| formula | space group | system | functional | remark | result | observed |
|---|---|---|---|---|---|---|
| Mn₂CoNi | P2/m | - | SevenNet-l3i5 (machine-learned potential) | - | formation energy 0.05 eV/atom | - |
| FeCo₅ | P2/m | - | PET-OMat-S (machine-learned potential) | - | volume 11.0 Å³/atom | - |
| Cs₂O (dicesium oxide) | R-3m | ε_[1-100] = -3%, uniaxial | PBE | - | volume 38.7 Å³/atom | unstrained Cs2O (R-3m): volume 33.10 Å³/atom (diffraction) |
| C | - | sheet | SCC-DFTB+LJ (tight binding) | - | lowest optical phonon at the zone centre (negative if imaginary) 785.3 cm⁻¹ | - |
| ordered In₀.₅Ga₀.₅Sb₀.₅As₀.₅ | R3m | - | PBE | without LO-TO splitting | highest zone-center phonon frequency 228 cm-1 | - |
| NiSi₂ (nickel disilicide) | Fm-3m | at p = 3 GPa | GFN1-xTB (tight binding) | - | volume 14.5 Å³/atom | NiSi2 (Fm-3m) at ambient pressure: volume 13.17 Å³/atom (diffraction) |
| W2Mo2Se3STe4 | - | sheet | HSE06@PBE | - | computed band gap 1.74 eV | - |
| Fe₄Co₃Ni | Pmm2 | - | PBE | - | density of states within about 0.2 eV of the Fermi level 0.970 states/eV per atom; spin polarisation near the Fermi level -62.43 %; largest spin moment on one atom 2.567 μB | - |
| KN3 | P4/mmm | - | LDA | - | hole mass (harmonic mean over directions) 1.620 m_e; elastic constant C11 52.44 GPa; elastic constant C12 9.65 GPa; elastic constant C13 18.28 GPa; elastic constant C33 119.5 GPa | - |
| ordered In₀.₂₅Ga₀.₂₅Al₀.₅N | Cm | -2% biaxial strain parallel to (001) | SevenNet-0 (machine-learned potential) | - | volume 11.9 Å³/atom | - |
| Sc₂AlN₃ | Immm | -1.5% biaxial strain parallel to (001) | CHGNet 0.3.0+D3(BJ) (machine-learned potential) | - | volume 10.0 Å³/atom | - |
| ordered MgGe₀.₅Si₀.₅N₂ | I-4 | at p = 10 GPa | PBE | - | volume 10.9 Å³/atom | - |
| Lu₂NiSi₃ | P-6m2 | - | PET-OMat-S (machine-learned potential) | - | formation energy -0.65 eV/atom | - |
| Ga₃P₂As | P3m1 | - | PBEsol | - | elastic constant C33 165.0 GPa; elastic constant C44 44.03 GPa; Poisson's ratio (Hill average) 0.241; Vickers hardness (empirical estimate) 7.519 GPa; longitudinal speed of sound in a polycrystal 5.647 km/s; transverse speed of sound in a polycrystal 3.297 km/s | - |
| Zr3NiSi4 | Pm | - | MACE-MPA-0 (machine-learned potential) | without LO-TO splitting | highest zone-center phonon frequency 391 cm-1 | - |
| InAlN2 | Cm | - | r2SCAN | - | shortest distance from In to its first shell of neighbours 2.102 Å; longest distance from In to its first shell of neighbours 2.188 Å | - |
| SnZrTiS₆ | - | ultrathin sheet | r2SCAN | - | mean electron effective mass 0.53 m_e | - |
| cubic rubidium silicofluoride | - | - | PBEsol | doubtful | hole mass (harmonic mean over directions) 8.148 m_e | - |
| La₂ScAlO₆ | P4/mmm | - | PBEsol | - | volume 11.9 Å³/atom | - |
| AgFeGa₄Se₈ | C2 | - | PBE | - | lattice constant a 12.98 Å; lattice constant b 5.485 Å; lattice constant c 10.92 Å; density 5.053 g/cm³; mean distance to the nearest neighbour 2.436 Å; β of the conventional cell 114.7 ° | - |
| AuCdSn₂ | P-3m1 | - | PET-OMat-S (machine-learned potential) | - | shear modulus (Hill average) 10.36 GPa; Young's modulus (Hill average) 28.67 GPa; elastic constant C11 57.70 GPa; elastic constant C12 36.33 GPa; elastic constant C13 26.95 GPa; elastic constant C33 72.46 GPa | - |
| HfMoN₂ | P-6m2 | - | PET-OMat-S (machine-learned potential) | - | shear modulus (Hill average) 124.9 GPa; Young's modulus (Hill average) 327.2 GPa; elastic constant C11 439.6 GPa; elastic constant C12 185.3 GPa; elastic constant C13 208.2 GPa; elastic constant C33 505.2 GPa | - |
| AgNbO₃ (silver metaniobate) | Pm-3m | - | HSE06@PBE | - | computed band gap 3.32 eV | AgNbO3 (phase not stated): band gap 2.86 eV |
| LiZrTa | P6₃/mmc | - | PBE | - | density 8.507 g/cm³; mean distance to the nearest neighbour 2.758 Å; lattice constant a 4.758 Å; lattice constant c 5.557 Å; mean distance from the Zr site to its 11 nearest neighbours 2.934 Å | - |
| WCrS₄ | P-6m2 | - | PBE | - | computed band gap 0.15 eV | - |
| CoFe | Imma | initial structure: Imma | PBEsol | - | net magnetic moment 2.25 μB/atom | CoFe (Pm-3m): saturation moment per atom 2.42 μB (ordered alloy) |
| LaYAl₂O₆ | R32 | - | PBE | - | volume 10.8 Å³/atom | - |
| ordered InGa₀.₅Al₀.₅O₃ | R3 | +3% biaxial strain parallel to (0001) | RPBE | - | mean electron effective mass 0.18 m_e | - |
| GdScO3 | Pnma | +0.8% uniaxial strain along [010] | r2SCAN | - | hole mass (harmonic mean over directions) 1.072 m_e; largest spin moment on one atom 6.754 μB | - |
| PtSn₄ | Ccce | - | rev-vdW-DF2 | - | volume 24.2 Å³/atom | volume 23.39 Å³/atom (diffraction) |
| MgHgS2 | R3m | - | PBE+D3 | - | lowest optical phonon at the zone centre (negative if imaginary) 49.49 cm⁻¹ | - |
| LaZnPO | P4/nmm | - | PBE | - | lattice constant a 4.045 Å; lattice constant c 8.954 Å; density 5.696 g/cm³; mean distance to the nearest neighbour 2.436 Å | a = 4.04, c = 8.91 Å |